formula, space group, case, method, result, expt.
Nb₂WVS₈, Pmm2, -, rVV10, lattice constant a 3.294 Å; unit-cell parameter b 12.25 Å; c-axis length 5.714 Å, -
TaRhCoZn, F-43m, -, DFT-r2SCAN, lattice constant a 6.049 Å, -
Ti₃Cu₃O, Fd3̄m, "Ge(Cu) (12-fold site), 1 out of 12", DFT-r2SCAN, lattice constant a 11.17 Å; average bond length at the dopant site (12 nearest neighbors) 2.659 Å; relative variation of the volume per atom 0.473 %, -
La₂Ni₂O₅, C2/c, -, DFT-HSE06, lattice constant a 7.810 Å; unit-cell parameter b 7.849 Å; c-axis length 7.506 Å; mass density 6.889 g/cc; nearest-neighbor distance averaged over all atoms 1.992 Å; angle between the a and c axes of the conventional cell 95.33 °, -
Ag₂Cu, P3̄m1, "Au(Ag) (site 2 of 3), 1 out of 24", DFT-r2SCAN, lattice constant a 2.831 Å; c-axis length 20.09 Å; average bond length at the dopant site (12 nearest neighbors) 2.874 Å; relative variation of the volume per atom 0.083 %, -
Sc₃GaO₆, R3̄, "Pb(Sc), 1 out of 12", DFT-r2SCAN, lattice constant a 8.844 Å; c-axis length 10.30 Å; average bond length at the dopant site (6 nearest neighbors) 2.302 Å; relative variation of the volume per atom 2.232 %, -
PbC₂N₂S₂, C2/c, -, DFT-HSE06, lattice constant a 9.938 Å; unit-cell parameter b 6.562 Å; c-axis length 8.348 Å, "a = 9.613, b = 6.531, c = 8.191 Å (single crystal, 100 K, single-crystal X-ray diffraction, on the paper's own axes)"
InGa₂AlAs₄, Amm2, "Be(Al), 1 out of 4", DFT-r2SCAN, lattice constant a 4.056 Å; unit-cell parameter b 8.143 Å; c-axis length 11.50 Å; average bond length at the dopant site (4 nearest neighbors) 2.320 Å; relative variation of the volume per atom -1.759 %, -
CaY₂Te₃, P3̄m1, -, DFT-r2SCAN, lattice constant a 4.412 Å; c-axis length 10.75 Å, -
wolframite-type ScTaO₄, -, "Mn(Ta), 1 out of 8", DFT-HSE06, lattice constant a 4.789 Å; unit-cell parameter b 5.649 Å; c-axis length 5.096 Å; average bond length at the dopant site (6 nearest neighbors) 1.891 Å; relative variation of the volume per atom -1.174 %, -
Mg2Cd3S3Te2, Cm, -, DFT-r2SCAN, lattice constant a 7.444 Å; unit-cell parameter b 4.298 Å; c-axis length 17.81 Å, -
PbBiO₂Cl, P2₁/m, "As(Bi), 1 out of 8", DFT-HSE06, lattice constant a 5.627 Å; unit-cell parameter b 5.539 Å; c-axis length 6.917 Å; average bond length at the dopant site (4 nearest neighbors) 1.938 Å; relative variation of the volume per atom -0.833 %, -
SmSeO₃Cl, Pnma, "Y(Sm), 1 out of 4", DFT-PBEsol, lattice constant a 7.206 Å; unit-cell parameter b 7.056 Å; c-axis length 8.896 Å; average bond length at the dopant site (5 nearest neighbors) 2.301 Å; relative variation of the volume per atom -1.202 %, -
Sr₂CdO₃, Imm2, "Zn(Cd), 1 out of 5", DFT-PBEsol, lattice constant a 3.590 Å; unit-cell parameter b 14.62 Å; c-axis length 3.600 Å; average bond length at the dopant site (6 nearest neighbors) 2.431 Å; relative variation of the volume per atom 1.488 %, -
Mg₃CdS₄, P4̄3m, "Tl(Cd), 1 out of 8", DFT-r2SCAN, lattice constant a 5.730 Å; average bond length at the dopant site (4 nearest neighbors) 2.731 Å; relative variation of the volume per atom 0.852 %, -
Li₂GeZrSe₄, P2/m, -, DFT-r2SCAN, lattice constant a 6.703 Å; unit-cell parameter b 3.897 Å; c-axis length 6.857 Å, -
3R-YCuO₂, -, -, DFT-r2SCAN, lattice constant a 3.530 Å; c-axis length 17.06 Å, "a = 3.53, c = 17.13 Å (3-layer polytype, powder)"
CrP₄, -, "(001) film, roughly 11 angstroms thick", DFT-PBEsol, lattice constant a 5.146 Å; unit-cell parameter b 5.914 Å; nearest-neighbor distance averaged over all atoms 2.209 Å; distance between the outermost atomic planes 8.985 Å, -
β-Al₂TiO₅, Cmcm, "Zr(Ti), 1 out of 6", DFT-r2SCAN, lattice constant a 3.594 Å; unit-cell parameter b 9.388 Å; c-axis length 9.785 Å; average bond length at the dopant site (6 nearest neighbors) 2.075 Å; relative variation of the volume per atom 1.679 %, -
Ge₇Si₄C, Cm, -, DFT-r2SCAN, lattice constant a 14.24 Å; unit-cell parameter b 3.813 Å; c-axis length 9.135 Å, -
HfZrGe₂O₈, Pm, "Sb(Ge) (site 2 of 2), 1 out of 8", DFT-r2SCAN, lattice constant a 4.645 Å; unit-cell parameter b 3.104 Å; c-axis length 9.353 Å; average bond length at the dopant site (6 nearest neighbors) 2.057 Å; relative variation of the volume per atom 2.206 %, -
Ge7Si, P-4m2, -, DFT-r2SCAN, lattice constant a 3.993 Å; c-axis length 11.25 Å, -
Ir2In3, P-3m1, -, DFT-r2SCAN, lattice constant a 4.509 Å; c-axis length 5.518 Å; mass density 12.46 g/cc; nearest-neighbor distance averaged over all atoms 2.725 Å; smallest interatomic separation 2.724 Å, -
InGa₂AlP₄, P3m1, "Sn(In), 1 out of 4", DFT-r2SCAN, lattice constant a 3.938 Å; c-axis length 12.95 Å; average bond length at the dopant site (4 nearest neighbors) 2.531 Å; relative variation of the volume per atom 0.414 %, -
Hf₅TiC₂N₄, C2/m, -, DFT-r2SCAN, lattice constant a 16.52 Å; unit-cell parameter b 3.189 Å; c-axis length 5.547 Å; angle between the a and c axes of the conventional cell 109.2 °, -
CdCrF6, R-3, "Ag substituting for Cd, 1 in 4", DFT-r2SCAN, lattice constant a 5.086 Å; c-axis length 14.14 Å; average bond length at the dopant site (6 nearest neighbors) 2.295 Å; relative variation of the volume per atom -0.834 %, -
TiS₃, P2₁/m, "Ni(S) (site 2 of 3), with 8.33% nickel", r2SCAN+rVV10, lattice constant a 4.890 Å; unit-cell parameter b 3.428 Å; c-axis length 8.836 Å; average distance from the dopant site to its nearest neighbor 2.168 Å; relative variation of the volume per atom -1.098 %, -
ZnN₆, C2, -, DFT-HSE06, lattice constant a 11.17 Å; unit-cell parameter b 5.782 Å; c-axis length 7.276 Å, -
G-phase MnAl₁₂, -, "Ta(Mn), 1 out of 4", DFT-r2SCAN, lattice constant a 7.468 Å; average bond length at the dopant site (12 nearest neighbors) 2.726 Å; relative variation of the volume per atom 2.173 %, -
KIO₃, R3, "N(O) (site 2 of 4), 1 out of 24", DFT-r2SCAN, lattice constant a 12.58 Å; c-axis length 7.812 Å; average distance from the dopant site to its nearest neighbor 1.908 Å; relative variation of the volume per atom 0.361 %, -
InGa₄Al₃P₈, P4̄m2, -, DFT-r2SCAN, lattice constant a 3.899 Å; c-axis length 22.11 Å, -
In₃Ga₂P₂As₃, Cm, -, DFT-r2SCAN, lattice constant a 13.71 Å; unit-cell parameter b 4.122 Å; c-axis length 10.13 Å, -